DFT results

Crystal; Symmetry; System; observed; Method; Remark; Result
In₂GaAlN₄; Cm; -; -; MACE-MPA-0 (machine-learned potential); -; cell volume per atom 13 Å³/atom
SnSi₂Ge₃; P3m1; -2% axial strain in the [0001] direction; -; DFT (PBEsol); -; "a-axis length 4.071 Å; unit-cell parameter c 9.770 Å; density ρ 4.651 g/cm3; ⟨d_NN⟩ 2.419 Å; shortest Sn–neighbor distance in the first coordination shell 2.547 Å; distance from tin to the furthest atom in its first coordination sphere 2.607 Å"
GeInSb₃S₇; P3m1; using the GeBiSb₃S₇ cell parameters; -; rVV10; -; "⟨d_NN⟩ 2.722 Å; mean In-site bond distance (CN = 6) 2.744 Å"
ZrHf₃O₈; Cmmm; +1.8% shear deformation between [001] and [100]; -; MACE-MPA-0 (machine-learned potential); -; "elastic strain energy 1.373 meV per atom; tangential stress 1.895 GPa"
HfSnGe4Si2O16; C2/m; +4.5% shear strain between [001] and [010]; -; PET-OMAD-S+D3(BJ) (machine-learned potential); -; "elastic strain energy 7.830 meV per atom; tangential stress 5.779 GPa"
GdHf₂Ge₂; I4/mmm; -; -; DFT (PBE); -; magnetization M 1.4 Bohr magnetons per atom
VSi3C4; P3m1; -; -; HSE03; -; magnetization M 0.1 Bohr magnetons per atom
fluorite-type LuH₂; Fm-3m; -; -; DFT (PBEsol); -; bulk modulus B 98 GPa
ZrPtS₄; P2/m; biaxial ε_∥ = -4.5%, (100) plane; -; PET-OMAD-S+D3(BJ) (machine-learned potential); -; cell volume per atom 17 Å³/atom
As₂Te₃; C2/m; -; band gap 1.0 eV (298 K); r2SCAN+rVV10; -; calculated E_gap 0.5 eV
Cd₈Se₃Te₅; Pm; ordered, space group Pm, 46% unlike pairs; -; bond-order (force field); -; cell volume per atom 31 Å³/atom
RbLaF4; R-3m; +0.8% biaxial strain in the (0001) plane; unstrained RbLaF4 (Pnma): volume 16.84 Å³/atom (295 K, diffraction); MACE-MPA-0+D3(BJ) (machine-learned potential); -; cell volume per atom 20 Å³/atom
NaTaN₂; R-3m; +4.5% equibiaxial strain in (0001), other strain components zero; -; HSE06@PBE; -; calculated lowest direct bandgap 2.976 eV
Na₂Si₂O₅; P4/mmm; +1% equibiaxial strain in (100), other strain components zero; -; DFT (PBEsol); -; calculated E_gap 1.1 eV
Fe₅Co₃Ni₂; Cmmm; -; -; revPBE; -; "total density of states (TDOS) at E_F 1.052 states/eV per atom; DOS spin polarization near E_F -69.31 %; maximum local spin moment 2.814 μ_B"
NbMo₃N₄; P-6m2; biaxial ε_∥ = +1%, (0001) plane; -; r2SCAN meta-GGA; doubtful: the average over energy may be far from the value at the Fermi level itself, and can even change the other way; density of states within about 0.4 eV of the Fermi energy 0.447 states/eV per atom